DFT results

At the hybrid DFT (HSE06) level, the (100) surface of rutile SnO2 (space group P42/mnm) (4.8 Å film) shows a calculated electronic band gap of 3.29 eV. Measurements on bulk SnO2 (P42/mnm) find a band gap of 3.6 eV (300 K, optical).
At the rev-vdW-DF2 level, trigonal ordered SnS₀.₇₅SeTe₀.₂₅ (space group P3m1, #156) shows a density of states within about 0.4 eV of the Fermi energy of 0.189 states/eV per atom.
According to revPBE, the (100) surface plane of β-NaFeO2-type ZnGeN₂ (d_slab = 8.3 Å) (remark: doubtful: it includes the strain energy of another functional's geometry) has a specific surface energy of 1.52 J m-2.
At the PET-OMat-S (machine-learned potential) level, thiospinel CuTi₂S₄ (space group Fd3̄m, #227) shows a formation energy from the elements of -1.16 eV per atom.
According to RPBE, alpha-Fe has a net magnetization of 2.18 μB per atom. In the lab, it shows a saturation moment per atom of 2.2 μB (bcc, 0 K).
At the GFN1-xTB (tight binding) level, monoclinic ordered Si₀.₂₅Ge₀.₇₅ (space group Cm, #8) shows a mean atomic volume of 24.6 A^3/atom.
At the PBE+D3(BJ) level, a neutral O interstitial in trigonal HgO (space group P3₂21, #154) (24-atom supercell at -0.75% equibiaxial strain parallel to (0001), Hg-rich growth conditions) shows a defect formation enthalpy ΔHf of 1.88 eV.
According to r2SCAN+rVV10, substitutional Fe on the Mo site (next to 5 S and 1 Se) in monoclinic ordered W₀.₅Mo₀.₅S₁.₅Se₀.₅ (space group Cm, #8) (1 in every 4 substituted) has a total spin moment ms of the cell of 2 μ_B and a max. atomic spin moment ms of 2.380 μ_B.
According to DFT (LDA), the (110) surface plane of CdTe (d_slab = 6.8 Å) has a specific surface energy of 0.37 J m-2.
At the DFT (PBEsol) level, substitutional Mn on the Cu site in stannite Cu₂ZnGeSe₄ (1 in every 8 substituted) (remark: doubtful: the moment doesn't fit the electron count, so bands are partly filled on this k-mesh) shows a total spin moment ms of the cell of 4.432 μ_B and a max. atomic spin moment ms of 3.962 μ_B.
According to DFT (PBE), the (112̄0) surface plane of alpha-Ti (d_slab = 4.4 Å) has a mean nearest-neighbor separation of 2.725 Å, a slab thickness d between the centres of the outermost atoms of 2.740 Å and a shortest interatomic distance of 2.725 Å.
At the HSE06@PBE level, the (112̄0) surface plane of trigonal Ga₂AlP₃ (space group P3m1, #156) (d_slab = 3.9 Å) shows an ionization potential (IP) of 6.22 eV.
At the DFT (PBEsol) level, the (110) surface plane of tetragonal SnSb (space group P4/mmm, #123) (d_slab = 8.7 Å) (remark: doubtful) shows a density of states within about 0.2 eV of the Fermi energy of 0.594 states/eV per atom.
According to PET-OMAD-S (machine-learned potential), the (11-20) surface of Ga3AlAs4 (space group P3m1) (4.0 Å film) has a specific surface energy of 0.57 J m-2.
According to hybrid DFT (HSE06), the (001) surface plane of galena (PbS) (space group Fm3̄m, #225) (d_slab = 17.7 Å) has a calculated lowest direct band-gap energy E_dir of 1.461 eV. When bulk PbS (rocksalt, Fm-3m) is measured, the smallest direct gap is 0.41 eV (300 K).
At the PET-OMat-S+D3(BJ) (machine-learned potential) level, a sheet of 3R-MoSe2 (space group R3m) (1 layer) shows an energy of cleavage of 0.53 J m-2.